{"formula": "Hf2Sb", "sg": "I4/mmm, tetragonal", "case": "neutral vacancy on the hafnium sublattice, Hf-rich chemical potentials", "xc": "GGA-PBEsol", "defect formation enthalpy ΔH_f [eV]": 0.9}
{"formula": "Hf3TiO6", "sg": "Cmm2, orthorhombic", "case": "(101) slab", "xc": "r²SCAN", "surface energy [J m⁻²]": 1.6}
{"formula": "CuZn2Al3O8", "sg": "R-3m, rhombohedral", "xc": "r²SCAN", "average volume per atom [Å3/atom]": 10}
{"formula": "CaPbBi2Mn4Al2O16", "sg": "P1, triclinic", "case": "(100) slab", "xc": "r2SCAN+U+rVV10", "surface energy [J m⁻²]": 0.3}
{"formula": "matlockite-type BiOBr", "case": "ion: Br, by: vacancy, directions: 1", "xc": "a search for hops corrected in HSE06 (with a learned potential, which alone relaxed some or all structures)", "V_Br hopping barrier E_mig for the easiest percolating pathway at the HSE06 level [eV]": 0.82}
{"formula": "PbCu12Cd6Ge5Te24", "sg": "C2, monoclinic", "xc": "HSEsol", "magnetic moment [Bohr magnetons per atom]": 0.0}
{"formula": "MgBeSn2P4", "sg": "I-4", "xc": "HSE", "formation enthalpy [eV atom⁻¹]": -0.3}
{"formula": "LuFe2SiC", "sg": "Cmcm, orthorhombic", "xc": "r²SCAN", "density ρ [g/cm³]": 8.35, "energy above the convex hull of competing phases [meV per atom]": -21, "E_coh per atom [eV atom⁻¹]": 5.64, "DOS at the Fermi level [per eV per atom]": 0.33}
{"formula": "NdCuGe", "sg": "I41md, tetragonal", "xc": "r²SCAN", "average volume per atom [Å3/atom]": 21}
{"formula": "Li3NbO4", "sg": "C2/m", "xc": "r²SCAN", "average volume per atom [Å3/atom]": 9, "experimental value": "Li3NbO4 (I23): volume 9.36 Å³/atom (diffraction)"}
{"formula": "Co8Pt16BP3", "sg": "P4mm, tetragonal", "xc": "r²SCAN", "formation enthalpy [eV atom⁻¹]": -0.2}
{"formula": "MgNb2O6", "sg": "P-31m, trigonal", "xc": "HSE", "magnetic moment [Bohr magnetons per atom]": 0.0}
{"formula": "K3GdSc2O6", "sg": "C2/m", "xc": "r²SCAN", "shear modulus μ [GPa]": 60, "elastic modulus (E) [GPa]": 150}
{"formula": "GeV16S24", "sg": "P-1", "xc": "r²SCAN", "maximum local magnetic moment [Bohr magnetons]": 1.87, "volume magnetization μ_0M [T]": 0.00}
{"formula": "SnGe4Si3", "sg": "P63mc", "xc": "r2SCAN+rVV10", "formation enthalpy [eV atom⁻¹]": 0.1}
{"formula": "FeRh3", "sg": "Pm-3m, cubic", "xc": "r²SCAN", "average volume per atom [Å3/atom]": 13}